DFT results

Li2 Rb2 Se1 Te1 in Imma / r2SCAN meta-GGA / lattice constant a 6.773 Å / lattice constant b 6.813 Å / lattice constant c 15.46 Å / density 3.643 g/cm³ / mean distance to the nearest neighbour 2.994 Å / shortest distance from Te to its first shell of neighbours 2.894 Å
Ag1 Br1 I3 Na3 in Pm-3m / r²SCAN0 / volume 30.4 Å³ per atom
TaAl in P-6m2 / r2SCAN meta-GGA / density of states within about 0.2 eV of the Fermi level 0.431 states/eV per atom / mean Fermi velocity 6.351 10⁵ m/s / Drude plasma energy (mean over directions) 5.534 eV / Drude plasma energy (in the basal plane) 6.350 eV / Drude plasma energy (along c) 3.348 eV / resistivity times mean free path, ρλ (mean over directions) 11.46 10⁻¹⁶ Ω m²
Al1 As3 Ga7 N5 in P3m1, -4.5% biaxial strain in the (0001) plane / DFT (PBEsol) / strain normal to the (0001) plane 2.684 %
Mg1 Pb3 Se3 Te1 in R3m, on the lattice of CdPb3Se3Te / GFN1-xTB (tight binding) (remark: without LO-TO splitting) / highest zone-center phonon frequency 200 cm⁻¹
Ca1 Cu1 La2 in P4/mmm / HSE06 hybrid DFT (remark: doubtful: it includes the strain energy of another functional's geometry) / formation energy -0.03 eV per atom
As2 Cs1 Mg4 P1 in P4/mmm / vdW-DF-cx / volume 26.1 Å³ per atom
hexagonal Fe$_{3}$Sn, +2.4% biaxial strain in the (0001) plane / SCAN / density of states within about 0.2 eV of the Fermi level 0.629 states/eV per atom / spin polarisation near the Fermi level -37.02 % / largest spin moment on one atom 2.720 μB / energy relative to the unstrained cell 13.86 meV/atom / mean in-plane stress, positive in tension 5.070 GPa [expt.: unstrained Fe3Sn (P63/mmc): ordered moment = 2.2 μB (for Fe, saturation magnetisation)]
Ga1 Nb2 in P-62m, on the lattice of Nb2Si / r²SCAN-L / density of states within about 0.2 eV of the Fermi level 0.628 states/eV per atom
Bi1 I2 La1 O2 in P4mm / DFT (PBEsol) / long-wavelength refractive index (mean over directions) 2.548
B1 Ga4 P4 Sb1 in R3m / rev-vdW-DF2 / density of states within about 0.2 eV of the Fermi level 0.107 states/eV per atom
Pt1 Si1 Ti1 in P6$_{3}$mc / r2SCAN meta-GGA / transverse speed of sound in a polycrystal 2.794 km/s / elastic Debye temperature 374.0 K